DFT results

HISS run on CoKRb2H6 in Fm-3m, (110) surface, film thickness 8.8 Å finished: computed direct band gap = 3.746 eV
DFT (LDA) run on ZnAu in P213, (001) surface, film thickness 10.0 Å (remark: doubtful: it includes the strain energy of another functional's geometry) finished: surface energy σ = 1.11 J/m2
SevenNet-0 (machine-learned potential) run on CoCaNaH6 in F-43m finished: modulus of rigidity (Hill average) = 8.00 GPa, isotropic Young's modulus in the Voigt–Reuss–Hill (VRH) scheme = 22.31 GPa, single-crystal elastic constant C11 = 52.98 GPa, single-crystal elastic constant C12 = 26.76 GPa, single-crystal elastic constant C44 = 5.68 GPa, Poisson's ratio (Voigt–Reuss–Hill average) = 0.395
PBEsol+D3(BJ) run on InAlAsSb in Pm, neutral Sb vacancy (next to 2 Al and 2 In), 24-atom cell finished: computed energy gap between occupied and unoccupied states = 0.000 eV
DFT-HSE06 run on In2Ag2STe3 in C2 finished: formation energy per atom = -0.44 eV per atom
DFT-r2SCAN run on Mg3IrGa3Ge2 in P31m, Sb substituting for Ge, 1 in 6 finished: mean density of states in a window of roughly ±0.4 eV centred on E_F = 0.306 states/eV per atom
DFT-HSE06 run on Al2GaBN4 in I-4, (100) surface, film thickness 4.2 Å finished: VBM depth below vacuum = 5.91 eV
N12-SX run on Al2BAs3 in I-4m2, (100) surface, film thickness 5.6 Å finished: computed band gap E_g = 0.00 eV
SCAN+rVV10 run on Ti2CSb in R-3m (remark: doubtful: it includes the strain energy of another functional's geometry) finished: formation energy per atom = -0.76 eV per atom
DFT-r2SCAN run on Ge9Si5 in Cm, neutral Si vacancy (site 1 of 5), 42-atom cell finished: average outward movement of the atoms coordinating the defect site = -0.252 Å, displacement d_max of the most displaced host atom = 0.422 Å
DFT-PBEsol run on Sn2Rh in I4/mcm, Ag(Rh), 1-in-8 replacement finished: mean density of states in a window of roughly ±0.4 eV centred on E_F = 0.388 states/eV per atom
HSE12 run on TaTlSe3 in Pnma, (010) surface, film thickness 3.6 Å finished: VBM depth below vacuum = 6.67 eV
DFT-PBEsol run on yuanjiangite (SnAu), Pd(Sn), doped with 6.25% palladium finished: mean density of states in a window of roughly ±0.4 eV centred on E_F = 0.368 states/eV per atom
DFT-r2SCAN run on L12 GaFe3, In(Ga), 1-in-8 replacement finished: substitution energy = 1.27 eV
MACE-MPA-0 (machine-learned potential) run on AgLaCs2I6 in P-3m1, (10-10) surface, film thickness 21.7 Å finished: surface energy σ = 0.04 J/m2
r²SCAN+rVV10 run on ilmenite-type ZnSnO3 in R-3, Fe substituting for Sn, 1 in 8 finished: computed widest band gap in the vicinity of the Fermi level = 1.054 eV, computed energy gap between occupied and unoccupied states = 0.000 eV [experimental value: undoped ZnSnO3 (R-3): band gap 3.7 eV (powder, optical absorption)]